{"compound": "InGa5Se4S2", "space_group": "Cm", "system": "sheet, 1 layer", "method": "HSE06@PBE", "calculated bandgap [eV]": 2.83}
{"compound": "In2Sb4Se6Te3", "system": "two-dimensional crystal", "method": "PBEsol", "calculated bandgap [eV]": 0.28}
{"compound": "herzenbergite (SnS)", "system": "two-dimensional crystal, 1 monolayer", "expt.": "SnS (orthorhombic monolayer, Pnma): optical gap = 1.4 eV (monolayer, UV-visible absorption)", "method": "rVV10", "calculated bandgap [eV]": 1.54}
{"compound": "SnCu", "system": "(10-10) slab, approximately 11 Å thick, with Ti on the outermost Sn sites", "method": "r2SCAN+rVV10", "calculated bandgap [eV]": 0.00}
{"compound": "In2ScGaO6", "space_group": "R3", "method": "r2SCAN", "calculated bandgap [eV]": 2.81}
{"compound": "HfZrO4", "space_group": "P21/m", "system": "(010) surface, 5.4 Å film", "method": "PBEsol", "remark": "doubtful: the cell's symmetry or starting geometry may have kept it from a lower structure", "calculated bandgap [eV]": 2.90}
{"compound": "GeAsSe", "space_group": "Pnna", "method": "GLLB-SC", "calculated bandgap [eV]": 2.25}
{"compound": "Pt3S2Se4", "space_group": "Cm", "method": "PBE", "calculated bandgap [eV]": 0.00}
{"compound": "InGa2P3", "space_group": "I-4m2", "method": "HSE06@PBE", "calculated bandgap [eV]": 2.02}
{"compound": "Cs3RbCl4", "space_group": "Pm-3m", "method": "HSE06", "calculated bandgap [eV]": 6.08}
{"compound": "GaBN2", "space_group": "R3m", "method": "HSE06@PBE", "calculated bandgap [eV]": 4.14}
{"compound": "r-BN", "space_group": "R3m", "expt.": "optical gap = 5.95 eV (3-layer polytype, 8 K, micro-photoluminescence)", "method": "LDA", "calculated bandgap [eV]": 3.98}
{"compound": "1T-HfS2", "space_group": "P-3m1", "system": "two-dimensional crystal, 1 monolayer", "expt.": "bulk HfS2 (P-3m1): band gap = 1.96 eV", "method": "PBE", "calculated bandgap [eV]": 1.34}
{"compound": "Li2O", "space_group": "Fm-3m", "expt.": "band gap = 8.0 eV (single crystal)", "method": "GW (G0W0 from PBEsol)", "calculated bandgap [eV]": 7.33}
{"compound": "In4Ga2P3As3", "space_group": "Cm", "method": "LDA", "remark": "doubtful: so small a gap may close between the k-points", "calculated bandgap [eV]": 0.04}
{"compound": "MgCd2PAs", "space_group": "P3m1", "system": "(11-20) face, thickness t = 6.3 Å", "method": "HSE06@PBE", "calculated bandgap [eV]": 0.53}
{"compound": "Ni2PdSb4", "space_group": "C2/m", "system": "(001) surface, 10.6 Å film", "method": "PBE", "calculated bandgap [eV]": 0.00}
{"compound": "AlPO4", "space_group": "P21", "expt.": "AlPO4 (phase not stated): optical gap = 8.1 eV", "method": "HSE06", "calculated bandgap [eV]": 7.20}
{"compound": "In2SeS", "space_group": "R3m", "system": "two-dimensional crystal, 2 ML", "method": "HSE06@PBE", "calculated bandgap [eV]": 1.85}
{"compound": "In2AlP3", "space_group": "Imm2", "system": "(010) surface, 12.2 Å film", "method": "HSE06@PBE", "calculated bandgap [eV]": 1.92}
{"compound": "AlYO3", "space_group": "P3m1", "method": "LDA", "calculated bandgap [eV]": 3.07}
{"compound": "In3Ga2AlN6", "space_group": "Cm", "method": "PBEsol", "calculated bandgap [eV]": 0.97}
{"compound": "wurtzite CdS", "space_group": "P63mc", "system": "(10-10) face, thickness t = 7.2 Å", "expt.": "bulk CdS (P63mc): band gap = 2.4 eV (295 K)", "method": "PBEsol", "calculated bandgap [eV]": 1.57}
{"compound": "orthorhombic ZnGeN2", "space_group": "Pna21", "system": "(100) face, thickness t = 5.5 Å", "expt.": "bulk ZnGeN2 (beta-NaFeO2-type orthorhombic, Pna21): band gap = 3.4 eV (powder, UV-vis diffuse reflectance)", "method": "HSE06@PBE", "calculated bandgap [eV]": 2.70}
{"compound": "Sn3GeSi2N8", "space_group": "Pm", "method": "LDA", "calculated bandgap [eV]": 1.23}
{"compound": "HfSiO4", "space_group": "P63mc", "expt.": "HfSiO4 (amorphous): band gap = 6.0 eV", "method": "HSE06", "calculated bandgap [eV]": 6.30}
{"compound": "SiO2", "space_group": "Pna21", "expt.": "SiO2 (quartz, P3121): band gap = 9.0 eV (approximate)", "method": "r2SCAN", "calculated bandgap [eV]": 6.32}
{"compound": "RbO3Cl", "space_group": "R3m", "method": "GW (G0W0 from PBEsol)", "calculated bandgap [eV]": 8.46}
{"compound": "Hf2ZrSnO8", "space_group": "Immm", "method": "PBE0@PBE", "calculated bandgap [eV]": 5.30}
{"compound": "FeB-type YNi", "method": "PBEsol", "calculated bandgap [eV]": 0.00}
{"compound": "BiSbSe3", "system": "two-dimensional crystal", "method": "PBEsol+D3(BJ)", "calculated bandgap [eV]": 0.56}
{"compound": "Ca2TeSe", "space_group": "P4/mmm", "method": "HSE06", "calculated bandgap [eV]": 2.51}